First-principles data

| formula | space group | functional | volume [Å3/atom] | experiment |
|---|---|---|---|---|
| CuGaO2 | Pna21 | MACE-MPA-0 (machine-learned potential) | 12.4 | volume 11.90 Å³/atom (293 K, diffraction) |